Calculated properties

With DFT-r2SCAN, we obtain for a (11-1) slab of iron titanium sulfide FeTi4S8 (C2/m) (2 S termination above 2 Ti) a work function of 5.02 eV.

Calculations on a (010) slab of C6H2Cl4InN2S4 (Cmcm) (2 N termination above 4 S and 2 Cl, from the bulk band edges) with r2SCAN+rVV10 yield an ionization energy of 5.49 eV.

With DFT-r2SCAN, we obtain for platinum diffusing interstitially in gallium monophosphide (GaP) (neutral charge state) a barrier to long-range migration in 3D of 0.79 eV.

Calculations on B on Sn's site in rutile SnO2 (P42/mnm) (in the growth that favours it most) with r2SCAN with HSE06 band edges yield a defect formation energy at mid-gap of 4.40 eV.

With DFT-HSE06, we obtain for V_C–V_C in diamond (carbon) a net spin moment at charge +2 of 0 Bohr magnetons, a net spin moment at charge +1 of 1 Bohr magnetons and a net spin moment at charge -2 of 0 Bohr magnetons.

With DFT-HSE06, we obtain for Zn_Ga–Li_i in monoclinic gallium sesquioxide a binding energy E_b for Zn_Ga^1+ + Li_i^1+ -> (Zn_Ga–Li_i)^2+ (energy cost of separating the pair) of 0.00 eV, a binding energy E_b for Zn_Ga^0 + Li_i^1+ -> (Zn_Ga–Li_i)^1+ (energy cost of separating the pair) of 0.29 eV and a binding energy E_b for Zn_Ga^1- + Li_i^1+ -> (Zn_Ga–Li_i)^0 (energy cost of separating the pair) of 0.75 eV.

With r2SCAN+rVV10 with HSE06 band edges, we obtain for the point defect Te_Zn in magnesium zinc telluride Mg2ZnTe3 (Cc) an ε(2+/1+) − E_v of 0.30 eV, an E_c − ε(2+/1+) of 2.62 eV, an ε(1+/0) − E_v of 0.80 eV, an E_c − ε(1+/0) of 2.13 eV, an ε(0/1-) − E_v of 1.73 eV and an E_c − ε(0/1-) of 1.19 eV.

With DFT-r2SCAN, we obtain for the (103) surface of Sr2PtGe (P21/m) (ending in Sr0.5Pt0.5Ge0.5 (out of Sr2PtGe) over Sr1.5Pt0.5Ge0.5 (out of Sr2PtGe) and Sr2PtGe) a surface energy σ of 0.89 J/m².

With r2SCAN with HSE06 band edges, we obtain for the point defect K_Ba in ordered Ba0.5Ca0.5CO3 (P21/m) (remark: further charges may be stable) a ZPL position for electron capture by a center of charge 0 of 5.25 eV, a structural relaxation energy after a defect of charge 0 captures an electron of 1.20 eV, an average phonon energy for electron capture in charge state 0 of 84 meV, a configuration-coordinate crossing-point barrier for electron capture by the 0 charge state of 3.41 eV, an emission peak energy for radiative electron capture in charge state 0 of 4.05 eV and a PL band width W(300 K) for electron capture by the 0 state of 0.78 eV.

Calculations on a (101) slab of Si2BP (I-42d) (half a layer of Si termination above P, from the bulk band edges) with DFT-HSE06 yield an ionization energy of 5.39 eV.

Calculations on a (12-1) slab of yttrium niobium oxide Y11Nb3O24 (P1) (O termination above O, O and 5 O, from the bulk band edges) with DFT-r2SCAN yield an electron affinity (EA) of 2.63 eV.

With r2SCAN+rVV10, we obtain for beta-germanium disulphide (P21/c) a heat of formation of -0.39 eV per atom. Experiment gives GeS2 (P21/c) a formation enthalpy of -125 kJ/mol (at 298 K, by fluorine bomb calorimetry).

With DFT-r2SCAN, we obtain for the (001) surface of La5Sn2O12 (C2/m) (ending in 2 O over La) a work function of 5.58 eV.

Calculations on a (100) slab of barium strontium calcium telluride Ba3SrCa2Te6 (C2/m) (Te termination above BaCaTe) with r2SCAN+rVV10 yield a surface energy σ of 0.41 J/m².

Calculations on a (010) slab of Cs3YbS3O12 (Cc) (CsO termination above Cs) with DFT-r2SCAN yield a calculated E_g(surface) of 0.85 eV.

Calculations on Cl_Se–Ta_W in 2H-tungsten(IV) selenide (P63/mmc) with DFT-HSE06 yield a binding energy E_b for Cl_Se^1+ + Ta_W^1- -> (Cl_Se–Ta_W)^0 (energy cost of separating the pair) of 0.70 eV.

Calculations on Hf_Al–Si_Al in theta-aluminum(III) oxide (C2/m) with DFT-HSE06 yield a binding energy E_b for Hf_Al^1+ + Si_Al^1+ -> (Hf_Al–Si_Al)^2+ (energy cost of separating the pair) of -0.42 eV, a binding energy E_b for Hf_Al^1- + Si_Al^1+ -> (Hf_Al–Si_Al)^0 (energy cost of separating the pair) of 1.32 eV, a binding energy E_b for Hf_Al^1- + Si_Al^0 -> (Hf_Al–Si_Al)^1- (energy cost of separating the pair) of 1.49 eV and a binding energy E_b for Hf_Al^1- + Si_Al^1- -> (Hf_Al–Si_Al)^2- (energy cost of separating the pair) of 1.33 eV.

Calculations on InGa3O6 (P-1) with DFT-r2SCAN yield a Ga–O nearest-neighbor distance of 1.83 angstrom and an In–O nearest-neighbor distance of 2.11 angstrom.

Calculations on the point defect V_Mg in ordered Mg0.5Cd0.5O (R-3m) (under the most favorable growth conditions for the defect) with r2SCAN with HSE06 band edges yield a charge-state +4 formation energy (E_F at the VB maximum) of 4.05 eV, a charge-state +2 formation energy (E_F at the VB maximum) of 3.05 eV, a charge-state 0 formation energy (E_F at the VB maximum) of 4.67 eV, a charge-state -1 formation energy (E_F at the VB maximum) of 4.74 eV and a charge-state -2 formation energy (E_F at the VB maximum) of 5.84 eV.

Calculations on the (0001) surface of Ba2Sr6Ca3 (R-3m) (ending in Sr over Ba) with DFT-r2SCAN yield an outward relaxation of surface Sr atoms relative to the slab center of -0.06 angstrom.

Calculations on the potassium sodium gallium antimonide K6Na3GaSb4 (P63/mmc) with r2SCAN+rVV10 with HSE06 band edges yield a p-type doping limit above the VBM of -0.16 eV and an n-type pinning energy below the conduction band minimum of -0.06 eV.

Calculations on a (10-11) slab of calcium copper sulfide CaCu2S2 (P-3m1) (Cu termination above S) with DFT-r2SCAN yield an outward relaxation of surface Cu atoms relative to the slab center of -0.71 angstrom.

Calculations on the point defect V_H in pectolite (NaCa2Si3O9H) with r2SCAN with HSE06 band edges yield an unpaired-electron count n_unp at a net charge of +1 of 0.00, an unpaired-electron count n_unp at a net charge of 0 of 1 and an unpaired-electron count n_unp at a net charge of -1 of 0.00.

With r2SCAN+rVV10 with HSE06 band edges, we obtain for the point defect Bi_i in thallium bismuth ditelluride (TlBiTe2) (R-3m) (remark: further charges may be stable) an unpaired-electron count n_unp at a net charge of +3 of 0.00, an unpaired-electron count n_unp at a net charge of +2 of 1, an unpaired-electron count n_unp at a net charge of +1 of 0.00 and an unpaired-electron count n_unp at a net charge of -1 of 0.00.

With r2SCAN+rVV10, we obtain for the (120) surface of In4Te3 (Pnnm) (ending in half a plane of Te over In, from the bulk band edges) an ionization energy of 4.60 eV.

Calculations on Lu_Hf–N_O in m-hafnium(IV) oxide with DFT-HSE06 (remark: the host may rearrange around Lu_Hf–N_O(+2); another spin is within 0.1 eV) yield a net spin moment at charge +2 of 0 Bohr magnetons.

Calculations on the titanium indium nitride Ti2In2N (R-3m) with DFT-r2SCAN yield a heat of formation of -0.93 eV per atom.

With DFT-r2SCAN, we obtain for the (100) surface of TiRuRhGa (F-43m) (ending in half a plane of RuRh over TiGa) an outward relaxation of surface Ru atoms relative to the slab center of -0.25 angstrom and an outward relaxation of surface Rh atoms relative to the slab center of -0.23 angstrom.

Calculations on Mg_Zr–V_O in monoclinic zirconium(IV) oxide with DFT-HSE06 (remark: the host may rearrange around Mg_Zr–v_O(+2)) yield a net spin moment at charge +2 of 0 Bohr magnetons.

With DFT-r2SCAN, we obtain for a (11-20) slab of K3CO3F (R-3c) (2 K termination above O) a surface energy σ of 0.33 J/m².

Calculations on a (100) slab of manganese iron germanide MnFe2Ge2 (Pmma) (MnFe termination above FeGe2) with DFT-r2SCAN yield a work function of 3.53 eV.

Calculations on a (110) slab of tantalum molybdenum oxide Ta2MoO6 (C2/m) (O termination above O and Ta, from the bulk band edges) with DFT-r2SCAN yield an ionization energy of 4.56 eV.